Na2Li2SrBi2 [R-3m] | r²SCAN+rVV10 | volume 27.7 Å³ per atom
CoIrSb6 [Pn-3] | DFT (r2SCAN) | volume 24.3 Å³ per atom
ZnBeGeSiN4 [I-4] | DFT (r2SCAN) | volume 9.7 Å³ per atom
CsInGe2I6 [R3] | r²SCAN+rVV10 | volume 41.4 Å³ per atom
Zr6AuIn [F4132] | DFT (r2SCAN) | volume 21.6 Å³ per atom
Ti3NbW2C6 [C2/m] | DFT (PBEsol) | volume 10.2 Å³ per atom
LaAs3O6 [P4_332] | hybrid DFT (HSE06) | volume 17.1 Å³ per atom
YOF [P4/n] | DFT (r2SCAN) | volume 13.5 Å³ per atom; vs observed: YOF (R-3m): volume 13.10 Å³/atom (diffraction)
Cu3Ta7O19 [P6_3] | r²SCAN+U | volume 11.7 Å³ per atom
IrSbS [Pca2_1] | r²SCAN+rVV10 | volume 18.5 Å³ per atom; vs observed: volume 18.23 Å³/atom (diffraction)
BN [Pm] | DFT (r2SCAN) | volume 9.5 Å³ per atom; vs observed: BN (F-43m): volume 5.91 Å³/atom (diffraction)
HfAl4C4 [P-3m1] | DFT (r2SCAN) | volume 11.7 Å³ per atom
TiSnO3 [R3m] | hybrid DFT (HSE06) | volume 12.6 Å³ per atom
LiBe2InTe4 [I-4] | r²SCAN+rVV10 | volume 26.8 Å³ per atom
TcRh [Pmma] | DFT (r2SCAN) | volume 13.8 Å³ per atom
B2O3-II | DFT (r2SCAN) | volume 7.5 Å³ per atom; vs observed: B2O3 (P3121): volume 9.05 Å³/atom (diffraction)
Bi2AsS2 [C2/m] | r²SCAN+rVV10 | volume 25.8 Å³ per atom
GaSbTe [Pnma] | rev-vdW-DF2 | volume 30.3 Å³ per atom
Bi3Co2NbO9 [P2_1/c] | r²SCAN+U | volume 12.8 Å³ per atom
Cd2AuGaTe4 [I-42m] | HSE06+D3 | volume 30.9 Å³ per atom
Li2In3Ge3 [P-6m2] | DFT (r2SCAN) | volume 23.1 Å³ per atom
La2NiRh3 [R-3m], no spin | DFT (r2SCAN) | volume 18.0 Å³ per atom
Mg2InB2 [R-3m] | r²SCAN+rVV10 | volume 14.4 Å³ per atom
Hf3B2C2 [R-3m] | DFT (r2SCAN) | volume 11.4 Å³ per atom